Compound & Space group & System & Theory & Remark & Result & experiment \\
\hline
InGa5As6 & P31m & -1.5% uniaxial strain along [11-20] & GFN1-xTB (tight binding) & without LO-TO splitting & highest Γ-point phonon frequency 247 1/cm & - \\
Rb2TeS2 & Cmc21 & - & HISS & - & calculated E_g 2.4 eV & - \\
Al2Ga2N3P & Cmm2 & - & r²SCAN & - & CBM effective mass 0.25 m0 & - \\
Ru2YGeSi & I4mm & +1% equibiaxial strain in (001) & PET-OMat-S (machine-learned potential) & - & lowest Γ-point phonon frequency excluding acoustic modes (imaginary reported as negative) 121.4 1/cm & - \\
Ni3Sr2P4 & P-4m2 & - & PBEsol & without LO-TO splitting & highest Γ-point phonon frequency 329 1/cm & - \\
zincblende cadmium sulfide & F-43m & +2% strain applied along the [110] axis & Stillinger-Weber (force field) & - & E(ε) − E(0) 3.149 meV atom⁻¹; uniaxial normal stress (compression negative) 2.016 GPa & - \\
GaPdRuZr & I-4m2 & - & TM & - & ΔE_f -0.7 eV per atom & - \\
TiHf2Mg & P4/mmm & - & WC & - & ΔE_f 0.0 eV per atom & - \\
ordered BaAg3Al0.5Ga1.5 & P-6m2 & - & PET-OMat-S (machine-learned potential) & - & volume 23 A^3/atom & - \\
CaTiAu2Ge & I-4m2 & - & PBEsol & - & mean density of states in a window of roughly ±0.2 eV centred on E_F 0.580 states/eV per atom; G_Hill 26.61 GPa; VRH-averaged elastic modulus E 73.12 GPa; elastic stiffness constant C11 111.0 GPa; elastic stiffness constant C12 81.38 GPa; elastic stiffness constant C13 90.93 GPa & - \\
ordered CdBeS1.5Se0.5 & R3m & - & HSE06 & - & calculated E_g 2.6 eV & - \\
AgLaBaS3 & Cmcm & ε = +3% along [001], all other strain components zero & MACE-MPA-0 (machine-learned potential) & - & E(ε) − E(0) 5.191 meV atom⁻¹; uniaxial normal stress (compression negative) 1.998 GPa & - \\
InGa2B2Bi5 & R3m & - & r²SCAN & - & calculated density 7.645 g/cm³; mean nearest-neighbour (NN) spacing 2.554 Å; lattice parameter a 4.281 Å; c lattice constant 54.23 Å; average distance from the Bi site to its first coordination shell 2.594 Å & - \\
AuKTe2 & P4/mbm & constrained to the KAuSe2 lattice & PBEsol & - & lowest Γ-point phonon frequency excluding acoustic modes (imaginary reported as negative) 30.10 1/cm & - \\
D022 niobium trialuminide & I4/mmm & -2.4% equibiaxial strain in (110) & r2SCAN+D3(BJ) & - & mean density of states in a window of roughly ±0.2 eV centred on E_F 0.137 states/eV per atom; E(ε) − E(0) 21.83 meV atom⁻¹; direction-averaged in-plane stress σ_ip (positive for tension) -9.845 GPa & - \\
ordered Ba2Sb0.5P0.5 & Cmcm & - & rev-vdW-DF2 & - & calculated E_g 0.0 eV & - \\
GaZnAu2Hg & P3m1 & - & r²SCAN & - & mean density of states in a window of roughly ±0.2 eV centred on E_F 0.282 states/eV per atom & - \\
Ti4TaMo3Al2 & P4mm & - & MACE-MPA-0 (machine-learned potential) & without LO-TO splitting & highest Γ-point phonon frequency 279 1/cm & - \\
Sc2GeS4 & R-3m & - & r2SCAN+D3(BJ) & - & volume 23 A^3/atom & - \\
Al3CuZr3Si2 & P-62m & - & r²SCAN & doubtful: the average over energy may be far from the value at the Fermi level itself, and can even change the other way & mean density of states in a window of roughly ±0.2 eV centred on E_F 0.321 states/eV per atom & - \\
Zn2Pb3Te5 & C2/m & - & PBEsol & - & G_Hill 13.62 GPa; VRH-averaged elastic modulus E 37.06 GPa; polycrystalline Poisson's ratio ν (Hill average) 0.361; v_L (polycrystal) 2.796 km/s; polycrystalline shear wave velocity 1.305 km/s; Debye temperature (elastic) 142.6 K & - \\
Cd2HgS2Se & I-4m2 & - & LDA & - & G_Hill 16.59 GPa; VRH-averaged elastic modulus E 45.87 GPa; elastic stiffness constant C11 94.62 GPa; elastic stiffness constant C12 42.86 GPa; elastic stiffness constant C13 58.83 GPa & - \\
Ba2Cu3S5 & Cmmm & - & PET-MAD-S 1.6 (machine-learned potential) & without LO-TO splitting & highest Γ-point phonon frequency 357 1/cm & - \\
Hf2CSi & P63/mmc & - & PET-OMAD-S (machine-learned potential) & - & lowest Γ-point phonon frequency excluding acoustic modes (imaginary reported as negative) 63.96 1/cm & - \\
ordered Sr1.5Ca0.5Mg3Ga & R3m & - & PBEsol & - & mean density of states in a window of roughly ±0.4 eV centred on E_F 0.664 states/eV per atom; G_Hill 19.53 GPa; VRH-averaged elastic modulus E 48.53 GPa; ω_max(Γ) of the simulation cell 281.2 1/cm; ΔE_mix vs. R-3m Ca2Mg3Ga and R-3m Sr2Mg3Ga 2.404 meV atom⁻¹; polycrystalline Poisson's ratio ν (Hill average) 0.242 & - \\
Mg5CaP4 & P-3m1 & +1.6% equibiaxial strain in (0001) & SevenNet-l3i5+D3(BJ) (machine-learned potential) & - & E(ε) − E(0) 4.185 meV atom⁻¹; direction-averaged in-plane stress σ_ip (positive for tension) 2.061 GPa & - \\
ordered Ge0.25Si0.75O2 & Pmmm & - & PBEsol & - & lowest Γ-point phonon frequency excluding acoustic modes (imaginary reported as negative) 191.8 1/cm; direction-averaged lattice contribution to the thermal conductivity at 300 K 46.76 W/(m K); direction-averaged lattice contribution to the thermal conductivity at 300 K with every element isotopically pure 48.48 W/(m K) & - \\
ordered Mg0.75Zn0.25O & Pmmm & +2.4% equibiaxial strain in (001) & PET-OMAD-S (machine-learned potential) & - & direction-averaged lattice contribution to the thermal conductivity at 300 K 10.80 W/(m K); direction-averaged lattice contribution to the thermal conductivity at 300 K with every element isotopically pure 11.02 W/(m K) & - \\
AlLaCaSi & Amm2 & - & HSE06 & - & calculated E_g 0.0 eV & - \\
ordered TaTiGe0.5Si0.5 & P4mm & constrained to the Ta2V2GeSi lattice & AM05 & - & mean density of states in a window of roughly ±0.2 eV centred on E_F 0.562 states/eV per atom & - \\
downeyite (selenium dioxide) & - & - & rVV10 & - & volume 15 A^3/atom & volume = 14.65 Å³/atom (173 K, diffraction) \\
In3NiCo2 & C2/m & - & PET-OMat-S (machine-learned potential) & - & G_Hill 24.93 GPa; VRH-averaged elastic modulus E 69.06 GPa; polycrystalline Poisson's ratio ν (Hill average) 0.385; v_L (polycrystal) 3.850 km/s; polycrystalline shear wave velocity 1.664 km/s; Debye temperature (elastic) 222.1 K & - \\